Simulation summary

| crystal | symmetry | case | functional | remark | result | observed |
|---|---|---|---|---|---|---|
| InSb2Se4Br | #12 | - | PBEsol | - | length of lattice vector a 20.761 Å; cell length b 3.998 Å; cell parameter along the c axis 11.887 Å; crystallographic angle β 119.09 ° | a = 20.772, b = 4.002, c = 11.939 Å (293 K, X-ray diffraction, on the paper's own axes) |
| BaLa2In2Se7 | Pbam | - | rVV10 | - | ΔE_f -1.45 eV/atom | - |
| olivine-type Mg2GeSe4 | - | on the r2SCAN structure | evGW0 | - | calculated E_gap 3.21 eV | band gap 2.02 eV (orthorhombic, single crystal) |
| AgAlTe2 | #122 | on the r2SCAN+rVV10 structure | HSE06 with spin-orbit coupling | - | calculated min. direct gap 1.92 eV | band gap 2.2 eV (chalcopyrite) |
| HfPtSn | #216 | - | B3LYP | - | calculated E_gap 1.67 eV | - |
| beta-LiGaO2 | - | - | r2SCAN | - | isotropic modulus of rigidity 50.2 GPa; effective isotropic Poisson ratio 0.282; single-crystal elastic constant C11 184 GPa; single-crystal elastic constant C12 78.1 GPa; single-crystal elastic constant C13 57.5 GPa; single-crystal elastic constant C33 165 GPa | - |
| Na2SO4-V | - | - | r2SCAN+rVV10 | - | cohesive energy (E_c) 4.40 eV/atom | cohesive energy 2877.2 kJ/mol (enthalpy of atomisation at 298 K) |
| Tl2Hg3Te4 | #15 | - | MS2 | - | calculated min. direct gap 0.60 eV | optical gap 0.9 eV (at an unstated temperature) |
| rock-salt TiC | - | - | r2SCAN | - | cohesive energy (E_c) 7.12 eV/atom | cohesive energy 7.15 eV per atom (NaCl type) |
| Bi2MnTe4 | #166 | - | r2SCAN | - | single-crystal elastic constant C33 22.3 GPa; single-crystal elastic constant C44 9.7 GPa; single-crystal elastic constant C66 21.4 GPa | - |
| cubic Laves phase LaAl2 | Fd-3m | - | B3LYP | - | length of lattice vector a 8.234 Å | a = 8.16 Å (C15 (Cu2Mg type)) |
| cubic Laves phase LaRh2 | - | - | PBE | - | ΔE_f -0.68 eV/atom | - |
| cristobalite-like BPO4 | - | - | r2SCANh | - | length of lattice vector a 4.342 Å; cell parameter along the c axis 6.644 Å | a = 4.341, c = 6.653 Å (H0_7) |
| HoPt3 | #221 | - | vdW-DF2 | - | ΔE_f -1.10 eV/atom | - |
| tetragonal CsPb2Br5 | - | on the r2SCAN+rVV10 structure | evGW0 | - | calculated E_gap 4.96 eV | optical gap 3.8 eV (powder, diffuse reflectance onset) |
| AsI3 | R-3 | - | optB88-vdW | it relaxed far from the starting structure | calculated E_gap 1.95 eV | band gap 2.31 eV (90 K, indirect, optical absorption) |
| Bi12GeO20 | I23 | on the r2SCAN structure | r2SCAN with independent particles and G0W0's gap, at 589 nm | - | real part of the refractive index 2.38; double refraction 0.000 | refractive index 2.55 (body-centred cubic, at 510 nm, 298 K) |
| rock-salt CeS | - | - | BEEF-vdW | in its own antiferromagnetic order | net magnetic moment μ 0.00 μ_B/atom | - |
| EuPO4 | #14 | - | r2SCAN+rVV10 | - | ΔE_f -3.04 eV/atom | formation enthalpy -1870 kJ/mol (powder, 298 K, oxide melt solution calorimetry) |
| malayaite (CaSnSiO5) | - | - | PBE0 | - | ΔE_f -2.60 eV/atom | - |
| KBO2 | #167 | - | HSE06 | - | ΔE_f -2.37 eV/atom | formation enthalpy -2.543 eV/atom (298.15 K) |
| tetragonal KN3 | I4/mcm | - | RPBE | of the electrons alone, at long wavelengths | real part of the refractive index 1.52; double refraction 0.206 | size of the birefringence 0.14 (at 589 nm, approximate value) |
| CrF2 | #14 | - | RPBE | - | V/N 15.7 A^3/atom | volume 12.96 Å³/atom (diffraction) |
| GaP | - | - | r2SCAN+D4 | - | bulk modulus 90 GPa | bulk modulus 88 GPa (293 K) |